Compound & Symmetry & Case & Functional & Remark & Result & experiment \\
\hline
double perovskite MoMnBa$_{2}$O$_{6}$ & No. 225 & - & r²SCAN & - & mean screening shift of O 1s 0.97 eV & - \\
La5Fe2B6 & R-3m & - & r2SCAN+rVV10 & - & bulk modulus 64 GPa & - \\
monoclinic SnSi$_{2}$O$_{6}$ & No. 15 & - & HSE & - & theoretical least direct gap 5.33 eV; theoretical band gap with spin-orbit coupling 5.26 eV & - \\
orthorhombic NbLiN$_{2}$ & No. 62 & - & Boltzmann equation in r2SCAN & - & share of the lattice thermal conductivity that is tunnelling between modes at 300 K by the Boltzmann equation in r2SCAN 4.38 %; ratio of the best direction's lattice thermal conductivity to the worst's at 300 K by the Boltzmann equation in r2SCAN 2.38; lattice thermal conductivity in r2SCAN at 300 K in the worst direction 5.78 W/(m K); mean width of the phonons, as a share of their frequency, at 300 K by the Boltzmann equation in r2SCAN 2.16 %; mean lattice thermal conductivity at 300 K by the Boltzmann equation in r2SCAN 8.86 W/(m K) & - \\
Na2LiTiF6 & P21/c & - & r2SCAN+U & the magnetic order is undecided & net magnetic moment 0.10 μB/atom & - \\
hexagonal chromium gallium carbide & No. 194 & - & r²SCAN & - & shear modulus 95 GPa; Young's modulus 234 GPa & - \\
YZr4N6 & Cmcm & - & r²SCAN & - & volume 12.8 Å³/atom & - \\
defect chalcopyrite Al$_{2}$HgS$_{4}$ & - & - & r²SCAN & - & volume 22.8 Å³/atom & volume 22.07 Å³/atom (diffraction) \\
tetragonal Ga$_{5}$CoTi & No. 123 & (112) facet, NSP calculation & r²SCAN & - & surface energy 1.04 J/m2 & - \\
trigonal Ta$_{2}$Zn$_{4}$O$_{9}$ & No. 165 & (10$\bar{1}$2) facet & r²SCAN & - & surface energy 0.96 J/m2 & - \\
TiGaSi & Cmcm & - & r²SCAN & - & formation energy -0.51 eV/atom & - \\
orthorhombic TaSi & No. 62 & - & G₀W₀@r2SCAN & - & lifetime of electrons at 2 eV by G0W0 6.8 fs; inelastic mean free path of electrons at 2 eV by G0W0 2.8 nm; inelastic mean free path of electrons at 5 eV by G0W0 0.9 nm; lifetime of holes at 2 eV by G0W0 9.0 fs; inelastic mean free path of holes at 2 eV by G0W0 4.0 nm & - \\
monoclinic LuYO$_{4}$ & No. 8 & - & HSE & - & lattice thermal conductivity in its best direction at 300 K by the Boltzmann equation in HSE06 16.33 W/(m K) & - \\
BaSbO2Br & Cmcm & (131) surface & r2SCAN+rVV10 & - & surface energy 0.55 J/m2 & - \\
tetragonal CdRb$_{2}$GeTe$_{4}$ & No. 121 & - & HSE & - & theoretical least direct gap 1.64 eV & - \\
AgScSe2 & P-3m1 & temperature: 300 & GGA-PBEsol & - & lattice thermal conductivity in its best direction at 300 K by the Boltzmann equation in PBEsol 1.34 W/(m K); mean lattice thermal conductivity with one isotope of each element at 300 K by the Boltzmann equation in PBEsol 1.19 W/(m K); share of the heat-carrying phonons' scattering that is by four-phonon collisions at 300 K by the Boltzmann equation in PBEsol 21.4 %; free path beyond which half of the heat is carried at 300 K by the Boltzmann equation in PBEsol 2.2 nm; lattice thermal conductivity along a at 300 K by the Boltzmann equation in PBEsol 1.34 W/(m K); lattice thermal conductivity along b at 300 K by the Boltzmann equation in PBEsol 1.34 W/(m K) & - \\
monoclinic NdRb$_{2}$As$_{5}$O$_{15}$ & No. 9 & - & r²SCAN & - & bulk modulus 45 GPa & - \\
rhombohedral TiNiF$_{6}$ & No. 148 & - & r²SCAN & without scattering by spins & lattice thermal conductivity along a at 300 K by the Boltzmann equation in r2SCAN 5.35 W/(m K); lattice thermal conductivity along b at 300 K by the Boltzmann equation in r2SCAN 5.35 W/(m K); lattice thermal conductivity along c at 300 K by the Boltzmann equation in r2SCAN 7.74 W/(m K); mean lattice thermal conductivity with one isotope of each element at 300 K by the Boltzmann equation in r2SCAN 6.17 W/(m K); lattice thermal conductivity in its best direction at 300 K by the Boltzmann equation in r2SCAN 7.74 W/(m K) & - \\
hexagonal Bi$_{2}$Si$_{3}$O$_{9}$ & No. 176 & - & r2SCAN+rVV10 & - & largest acousto-optic figure of merit for longitudinal sound 4.24 10⁻¹⁵ s³/kg; largest Brillouin figure n⁷p²/ρv 149.6 10⁻⁹ m² s/kg; change of the mean refractive index with pressure 8.79 10⁻³ per GPa; largest stress-optic coefficient 3.20 per TPa & - \\
cubic SnCo$_{4}$Sb$_{12}$ & No. 204 & (310) facet, NSP calculation & r²SCAN & - & surface energy 0.76 J/m2 & - \\
KYTe2 & R-3m & (10-11) surface & r2SCAN+rVV10 & - & surface energy 0.55 J/m2 & - \\
Ti6ON2 & P-31m & - & r2SCAN, with independent particles & - & film's extinction coefficient k at 365 nm 2.48; film's refractive index n at 365 nm 2.70 & - \\
Ba2La2O5 & Pnma & - & HSE & - & theoretical band gap 3.93 eV & - \\
cubic ZnV$_{3}$ & No. 223 & (110) facet & GGA-PBEsol & - & surface energy 2.61 J/m2 & - \\
hexagonal Ga$_{3}$Y$_{5}$ & No. 193 & - & r²SCAN & - & formation energy -0.59 eV/atom & - \\
trigonal CoFe$_{4}$V & No. 156 & double counting: fixed, bands: r2scan, kelvin: 600 & r2SCAN+DMFT at 600 K with a fixed double counting & - & resistivity's change with a tenth of the assumed scattering rate 13 %; paramagnet's power factor at 600 K by DMFT 2.6 μW/(cm K²); paramagnet's electronic thermal conductivity at 600 K by DMFT 18.4 W/(m K) & - \\
Mn3ZnC & Pm-3m & - & r²SCAN & - & volume 12.5 Å³/atom & - \\
tetragonal Nb$_{2}$SrKO$_{6}$ & No. 123 & (100) facet & r²SCAN & - & surface energy 1.10 J/m2 & - \\
tetragonal WAg$_{2}$Se$_{4}$ & No. 121 & - & an optimally tuned hybrid (PBE-based) & - & tuned share of exact exchange at short range 23.2 %; spread of the Wannier function that it's tuned on 2.82 Å² & - \\
tetragonal Rh$_{5}$ZrY$_{4}$ & No. 123 & (110) facet & r²SCAN & - & surface energy 1.38 J/m2 & - \\
MgSc2O4 & Fd-3m & - & HSE & - & volume 11.9 Å³/atom & - \\
ZnAlSbTe & P3m1 & (11-21) surface & r²SCAN & may be polar & surface energy 0.59 J/m2 & - \\